When cubic Cd2AgZn (Fm-3m) is calculated with PBE (remark: without LO-TO splitting), the highest-frequency Γ mode without LO–TO splitting is 119 cm⁻¹.
When alpha-tungsten(VI) oxide (P4/nmm) (-1.6% biaxial strain in the (001) plane) is calculated with LDA (remark: without LO-TO splitting), the highest-frequency Γ mode without LO–TO splitting is 1119 cm⁻¹.
We ran PBE on beta-LiAl (Fd-3m) (remark: without LO-TO splitting) and found that its highest-frequency Γ mode without LO–TO splitting is 361 cm⁻¹.
We ran MACE-MPA-0 (machine-learned potential) on Li2AuP (P63/mmc) (+2.4% biaxial strain in the (0001) plane) (remark: without LO-TO splitting) and found that its highest-frequency Γ mode without LO–TO splitting is 395 cm⁻¹.
We ran PET-OMAD-S (machine-learned potential) on cubic cadmium telluride (-1.2% biaxial strain in the (001) plane) (remark: without LO-TO splitting) and found that its highest-frequency Γ mode without LO–TO splitting is 147 cm⁻¹. In experiments on unstrained CdTe (F-43m), the highest zone-centre phonon is 141 cm⁻¹ (Raman scattering).
We ran GFN1-xTB (tight binding) on MnP-type nickel monosilicide (Pnma) (+2% biaxial strain in the (001) plane) (remark: doubtful: it relaxed to a cell whose proportions differ from the given one's by over 8%; without LO-TO splitting) and found that its highest-frequency Γ mode without LO–TO splitting is 278 cm⁻¹. In the lab, NiSi (Pnma) shows a highest zone-centre phonon of 398 cm⁻¹ (film, Raman scattering at room temperature).
When orthorhombic PdCuSn8 (C222) is calculated with PBE (remark: without LO-TO splitting), the highest-frequency Γ mode without LO–TO splitting is 153 cm⁻¹.
We ran MACE-MPA-0 (machine-learned potential) on KScO2 (R-3m) (+1.6% biaxial strain in the (0001) plane) (remark: without LO-TO splitting) and found that its highest-frequency Γ mode without LO–TO splitting is 487 cm⁻¹.
When Na3Li3Bi2 (P3m1) is calculated with PBE (remark: without LO-TO splitting), the highest-frequency Γ mode without LO–TO splitting is 292 cm⁻¹.
When VNb2TaO8 (P2/m) is calculated with MACE-MPA-0 (machine-learned potential) (remark: without LO-TO splitting), the highest-frequency Γ mode without LO–TO splitting is 691 cm⁻¹.
We ran PBE on orthorhombic Zr2GeSiO8 (Cmm2) (remark: without LO-TO splitting) and found that its highest-frequency Γ mode without LO–TO splitting is 800 cm⁻¹.
When wurtzite GaP (P63mc) (+1.8% shear strain between [0001] and [11-20]) is calculated with PBEsol (remark: without LO-TO splitting), the highest-frequency Γ mode without LO–TO splitting is 366 cm⁻¹. Measurements on unstrained GaP (zinc blende, F-43m) find a highest zone-centre phonon of 367 cm⁻¹ (Raman spectroscopy).
When tetragonal hafnium germanate (I-4m2) is calculated with PBEsol (remark: without LO-TO splitting), the highest-frequency Γ mode without LO–TO splitting is 740 cm⁻¹.
We ran MACE-MPA-0 (machine-learned potential) on trigonal HfSiGe2 (P3m1) (remark: without LO-TO splitting) and found that its highest-frequency Γ mode without LO–TO splitting is 348 cm⁻¹.
When an ultrathin sheet of platinum diselenide (on the lattice of HfSe2) is calculated with PBE (remark: without LO-TO splitting), the highest-frequency Γ mode without LO–TO splitting is 222 cm⁻¹.
When tetragonal NiW (P4/mmm) is calculated with LDA (remark: without LO-TO splitting), the highest-frequency Γ mode without LO–TO splitting is 230 cm⁻¹.
When wurtzite InN (P63mc) (+1.5% biaxial strain in the (0001) plane) is calculated with TPSS (remark: without LO-TO splitting), the highest-frequency Γ mode without LO–TO splitting is 536 cm⁻¹. In experiments on InN (F-43m), the highest zone-centre phonon is 457 cm⁻¹ (film, Raman scattering).
When orthorhombic MgCdZn2O4 (Amm2) (-2.4% biaxial strain in the (001) plane) is calculated with PBE (remark: without LO-TO splitting), the highest-frequency Γ mode without LO–TO splitting is 571 cm⁻¹.
When tetragonal MnFe (P4/mmm) (-1.5% biaxial strain in the (100) plane) is calculated with MEAM (force field) (remark: without LO-TO splitting), the highest-frequency Γ mode without LO–TO splitting is 215 cm⁻¹.
When Heusler VMn2Al (Fm-3m) is calculated with r²SCAN (remark: doubtful; without LO-TO splitting), the highest-frequency Γ mode without LO–TO splitting is 329 cm⁻¹.
When rhombohedral carbon (R-3m) (+1% uniaxial strain along [11-20]) is calculated with PBE+rVV10L (remark: without LO-TO splitting), the highest-frequency Γ mode without LO–TO splitting is 1557 cm⁻¹. When unstrained C (diamond, Fd-3m) is measured, the highest zone-centre phonon is 1332 cm⁻¹ (single crystal, T2g, Raman).
We ran LDA on rhombohedral SnGeSeTe (R3m) (+2% uniaxial strain along [0001]) (remark: without LO-TO splitting) and found that its highest-frequency Γ mode without LO–TO splitting is 177 cm⁻¹.
We ran PET-OMat-S+D3(BJ) (machine-learned potential) on cubic BaTiO3 (Pm-3m) (remark: without LO-TO splitting) and found that its highest-frequency Γ mode without LO–TO splitting is 464 cm⁻¹. When BaTiO3 (tetragonal perovskite, P4mm) is measured, the highest zone-centre phonon is 520 cm⁻¹ (powder, 300 K, Raman spectroscopy).
When Fe13Sn3 (Pm-3m) is calculated with SevenNet-0 (machine-learned potential) (remark: without LO-TO splitting), the highest-frequency Γ mode without LO–TO splitting is 246 cm⁻¹.